Calculated properties

[DFT (r2SCAN)] Al7Ag2Mg3 (R-3m) (remark: doubtful: the cell's symmetry or starting geometry may have kept it from a lower structure): lattice constant a = 5.425 Å, lattice constant c = 25.87 Å
[HSE12s] BeZnSe2, (010) film, about 8 Å thick ({110} on the underlying cubic axes): calculated band gap = 3.5 eV
[DFT-PBEsol] MgSbSe2Br, (110) film, about 11 Å thick (on the ordered crystal's own axes), with Cl for the outermost Br: mean distance to the nearest neighbour = 2.566 Å, height between the outermost atoms = 10.59 Å, distance from a replaced site to the nearest atom of the rest of the film = 2.344 Å
[HSEsol] (100) AlSc6N7 surface (C2/m), 9.8 Å film: ionization potential = 4.1 eV
[SevenNet-0 (machine-learned potential)] (10-10) Sn2Al3RhY3 surface (P-62m), 6.2 Å film: surface energy = 1.0 J/m2
[LDA+U] (100) BiVO3 surface (Pnma), 8.4 Å film: magnetic moment = 0.4 μB/atom
[DFT (r2SCAN)] (110) ordered Ta0.1Nb0.9 surface (P4/mmm), 4.6 Å film: density of states within about 0.2 eV of the Fermi level = 1.095 states/eV per atom
[HSE12] (0001) Rh3Ru4 surface (P63/m), 6.4 Å film: density of states within about 0.2 eV of the Fermi level = 0.955 states/eV per atom
[DFT (r2SCAN)] Au2RuY3 (P4/mmm): density of states within about 0.2 eV of the Fermi level = 0.555 states/eV per atom
[DFT (r2SCAN)] YAgSn (P63mc), (10-10) surface, 16.2 Å film: mean distance to the nearest neighbour = 2.888 Å, distance between the film's outermost nuclei = 15.03 Å, shortest distance between two atoms = 2.787 Å
[DFT (r2SCAN)] (110) ZnIr2Zr surface (Fm-3m), 8.9 Å film: mean distance to the nearest neighbour = 2.664 Å, distance between the film's outermost nuclei = 7.213 Å, shortest distance between two atoms = 2.627 Å
[r2SCAN+SOC] AgTi2 (I4/mmm), substitutional Cu on the Ag site (Cu_Ag), 1 in 9 (remark: doubtful: it includes the strain energy of another functional's geometry): substitution energy = 0.0 eV
[DFT (r2SCAN)] TaTiCrC3 (Cm), neutral Ta vacancy (V_Ta) (site 1 of 2), 24-atom cell: density of states within about 0.4 eV of the Fermi level = 0.362 states/eV per atom, spin polarisation near the Fermi level = 4.11 %, net spin moment of the cell = 0.434 μB, largest spin moment on one atom = 1.869 μB
[N12] (001) ZnAu8Hf2 surface (Immm), 12.7 Å film: density of states within about 0.2 eV of the Fermi level = 0.430 states/eV per atom
[DFT (LDA)] hexagonal Cu3P, neutral Cu vacancy (V_Cu) (site 4 of 4), 24-atom cell, P-rich (remark: doubtful: it includes the strain energy of another functional's geometry): formation energy = 0.3 eV
[MACE-MPA-0 (machine-learned potential)] (100) Zn5Ti2Si surface (Pbam), 8.2 Å film: surface energy = 1.7 J/m2
[DFT-PBEsol] Zn3AuPdNi (I4/mmm): density of states within about 0.4 eV of the Fermi level = 0.324 states/eV per atom, shear modulus (Hill average) = 53.50 GPa, Young's modulus (Hill average) = 144.5 GPa, highest zone-centre vibration of the computed cell = 235.5 cm⁻¹, Poisson's ratio (Hill average) = 0.350, longitudinal speed of sound in a polycrystal = 4.504 km/s
[SevenNet-l3i5 (machine-learned potential)] Hf8C4N3 (C2/m), substitutional Zr on the Hf site (Zr_Hf) (next to 4 C and 1 N), 1 in 16: substitution energy = 0.3 eV
[DFT (r2SCAN)] AuCu3-type Sn3Y (Pm-3m): density of states within about 0.2 eV of the Fermi level = 0.523 states/eV per atom, mean Fermi velocity = 7.784 10⁵ m/s
[hybrid DFT (HSE06)] (100) URb2O4 surface (I4/mmm), 10.8 Å film: electron affinity = 1.5 eV
[MACE-MPA-0 (machine-learned potential)] ordered Hf0.5Zr0.5Ta2 (F-43m), neutral antisite Hf on the Ta sublattice (Hf_Ta), 24-atom cell, from the pure elements: formation energy = 0.5 eV
[DFT-PBEsol] (11-20) LaKS2 surface (R-3m), 4.2 Å film: calculated band gap = 2.9 eV [expt.: LaKS2 (R-3m): band gap 3.82 eV (doped, band edge in photoluminescence excitation)]
[MACE-MPA-0+D3(BJ) (machine-learned potential)] chalcopyrite BeSiAs2: volume = 19 Å³/atom
[DFT-PBEsol] (110) AuLa2Ge surface (P4/mmm), 10.3 Å film: surface energy = 0.8 J/m2